Computed values

crystal	space group	case	functional	remark	result	lab value
BaDy2PdO5	P4/mbm	-	r2SCAN meta-GGA	-	rms displacement at 298 K (O, c) 0.084 Å; rms displacement at 298 K (O, perpendicular to c) 0.091 Å	-
half-Heusler ZrCoSb	F-43m, #216	-	r2SCAN meta-GGA	-	highest phonon frequency 288 cm-1; highest longitudinal phonon frequency at gamma 288 cm-1; mean phonon frequency 185 cm-1; Debye temperature of the mean phonon frequency 354 K; widest phonon gap 0 cm-1; zero point energy 34.3 meV/atom	Debye temperature = 392 K (polycrystal, from elastic constants, from speeds of sound)
CrTiTaO6	P42nm	-	r2SCAN+U	-	magnetic moment 0.00 μB per atom	-
Ca4Bi2O	I4/mmm, #139	valence-band holes	HSE06 with spin–orbit coupling	-	Seebeck coefficient at 900 K (doping 1e+18 per cm³) 513 μV/K; Seebeck coefficient at 900 K (doping 1e+19 per cm³) 336 μV/K; Seebeck coefficient at 900 K (doping 1e+20 per cm³) 158 μV/K	-
Ag5Cr2F12	C2/m	-	r2SCAN+U	-	highest phonon frequency 624 cm-1; highest longitudinal phonon frequency at gamma 624 cm-1; mean phonon frequency 232 cm-1; Debye temperature of the mean phonon frequency 446 K; widest phonon gap 6 cm-1; zero point energy 43.2 meV/atom	-
Fe2Co3Ge	P-3m1, #164	-	r2SCAN meta-GGA	-	highest mode slope 2.6 cm-1/GPa; highest mode Gruneisen parameter 2.00; least Gruneisen parameter of modes from 50 cm-1 0.85; bulk modulus 205 GPa	-
γ-cupric molybdate	P-1, #2	-	r2SCAN and HSE06	-	strongest infrared line 565 cm-1; strongest infrared line's intensity 1921 km/mol; total infrared intensity 5660 km/mol; highest polar longitudinal frequency 1009 cm-1	-
RbNdSe2	R-3m, #166	-	r2SCAN+rVV10	-	nearest neighbours (Nd–Se) 2.98 Å; nearest neighbours (Rb–Se) 3.43 Å	-
Ag2CuPtO4	P2/m, #10	300 K	r2SCAN meta-GGA	-	frequency below which heat is carried (50%) 127 cm-1; frequency below which heat is carried (90%) 269 cm-1	-
BaAl2Se4	Cccm, #66	-	r2SCAN+rVV10	-	energy above hull 0.0 meV/atom; cohesive energy 4.45 eV/atom; density 4.21 g/cm³	BaAl2Se4 (P4/nnc): density = 4.18 g/cm³ (directly measured density)
uranium difluoride dioxide	R-3m, #166	-	r2SCAN+rVV10	-	highest phonon frequency 1054 cm-1; highest longitudinal phonon frequency at gamma 1054 cm-1	-
BaO3	Aea2, #41	300 K	r2SCAN meta-GGA	-	lattice thermal conductivity (a) 1.9 W/(m K); lattice thermal conductivity (b) 2.4 W/(m K); lattice thermal conductivity (c) 1.7 W/(m K)	-
BaTe2O6	Cmcm, #63	-	r2SCAN meta-GGA	-	static dielectric constant 27.0	static permittivity = 21 (ceramic, microwave frequency)
KHSiO3	Cmce, #64	-	r2SCAN meta-GGA	-	volume 13.0 Å³ per atom	volume = 13.10 Å³/atom (diffraction)
Sn2SeS	Pmn21	holes	r2SCAN with spin–orbit coupling	The undoped crystal's own electrons and holes change the coefficient by 10 μV/K or more up to 10¹⁸ per cm³ at 900 K, and the second set's often at heavier doping and lower temperature too. Those values hang on the gap, and on giving electrons and holes the same relaxation time. r2SCAN usually makes a gap too narrow. HSE06 gives these bands a gap of 1.01 eV	highest power factor over relaxation time (300 K) 9.3 ×10¹⁰ W/(m K² s); highest power factor over relaxation time (600 K) 19 ×10¹⁰ W/(m K² s); highest power factor over relaxation time (900 K) 31 ×10¹⁰ W/(m K² s)	-
tin hexaselenohypodiphosphate	P2_1/c, #14	mobile electrons	r2SCAN with spin–orbit coupling	-	Seebeck coefficient at 300 K (doping 1e+18 per cm³) -528 μV/K; Seebeck coefficient at 300 K (doping 1e+19 per cm³) -330 μV/K; Seebeck coefficient at 300 K (doping 1e+20 per cm³) -135 μV/K; Seebeck coefficient at 300 K (doping 1e+21 per cm³) -27 μV/K	-